Computed values

- TlAsSe2 in P21/c: HSE06 hybrid DFT computed E_gap 1.62 eV
- Cu2MgZrSe4 (copper magnesium zirconium selenide) in I-42m: HSE06 hybrid DFT computed E_gap 2.12 eV
- 1:2 ordered perovskite barium magnesium tantalate: HSE06 hybrid DFT computed E_gap 4.88 eV
- hexagonal InGaO3: HSE06+D3 computed E_gap 3.46 eV [lab value: InGaO3 (β-Ga2O3 type, C2/m): band gap = 3.3 eV (approximate)]
- Li2SrP2 (lithium strontium phosphide) in I4/mmm: an optimally tuned hybrid with spin-orbit coupling computed E_gap 0.74 eV
- AgAlSnSe4 (silver aluminum tin selenide) in I-4: HSE06+D3 computed E_gap 2.16 eV [lab value: AgAlSnSe4 (tetragonal): band gap = 1.85 eV]
- GaAl31Ge16Te16 in P2: HSEsol computed E_gap 1.54 eV
- Ba5SnTa36O96 (barium tin tantalum oxide) in C2: HSE06 hybrid DFT computed E_gap 3.29 eV
- BaAu3Si2 (barium gold silicide) in Pnma: r2SCAN meta-GGA computed E_gap 0.00 eV
- Ba2SrV2O8 (barium strontium vanadium oxide) in R-3m: r2SCAN meta-GGA computed E_gap 4.18 eV
- Sb2TeSe2 in R-3m: G0W0 with spin-orbit coupling computed E_gap 0.51 eV
- BaZrGe3O9 in P-6c2: r2SCAN meta-GGA computed E_gap 4.45 eV
- Bi4GeSe4 in P-3m1: r²SCAN+rVV10 computed E_gap 0.00 eV
- UFe2Si2 (uranium iron silicide) in I4/mmm, non-spin-polarized: r2SCAN meta-GGA computed E_gap 0.00 eV [lab value: UFe2Si2 (ThCr2Si2 type, I4/mmm): band gap = 0 eV (a metal, no gap)]
- KLu2CuS4 (potassium lutetium copper sulfide) in Cmcm: an optimally tuned hybrid with spin-orbit coupling computed E_gap 2.66 eV
- α-cadmium sulphate: HSE06 hybrid DFT computed E_gap 5.26 eV
- CdZn2S3 in Cmc21: DD-r²SCANH with spin-orbit coupling computed E_gap 3.49 eV
- WS7F48 in Im-3m: r²SCAN+rVV10 computed E_gap 5.39 eV
- Lu2Si2O7 (lutetium pyrosilicate) in P43212: DD-r²SCANH with spin-orbit coupling computed E_gap 8.71 eV [lab value: Lu2Si2O7 (C2/m): optical gap = 7.15 eV (10 K, exciton peak in synchrotron VUV luminescence excitation)]
- Ir-In compound Ir2In5 in P63/mmc: r2SCAN meta-GGA computed E_gap 0.00 eV
- AgZn2GaO4 (silver zinc gallium oxide) in Pmn21: DD-RSH-CAM with spin-orbit coupling computed E_gap 3.16 eV
- rutile titanium dioxide: HSE06 hybrid DFT computed E_gap 3.39 eV [lab value: band gap = 3.05 eV (rutile, crystalline)]
- Cs2CoSiO4 in Cmc21: HSE06 hybrid DFT computed E_gap 4.29 eV
- Mg2Ge3O8 in C2/m: HSE06 hybrid DFT computed E_gap 5.37 eV
- Na2TiO3 (sodium titanium oxide) in C2/c: HSE06 hybrid DFT computed E_gap 4.99 eV
- SrYCuTe3 (strontium yttrium copper telluride) in Cmcm: HSE06 hybrid DFT computed E_gap 1.28 eV
- BiAsO4 in I41/amd: HSE06 hybrid DFT computed E_gap 4.86 eV
- Sn4(CO3)Br6·H2O in P21/m: HSE06 hybrid DFT computed E_gap 3.38 eV
- Be2SnSiAs4 in I-4: HSE06 hybrid DFT computed E_gap 1.31 eV
- HgAu2GeSeS3 in Cm: HSE06 hybrid DFT computed E_gap 1.33 eV
- Zn2Ge2SbP3 in C2: HSE06 hybrid DFT computed E_gap 1.42 eV
- Ba2(CN2)F2 in P-3m1: HSE06 hybrid DFT computed E_gap 4.69 eV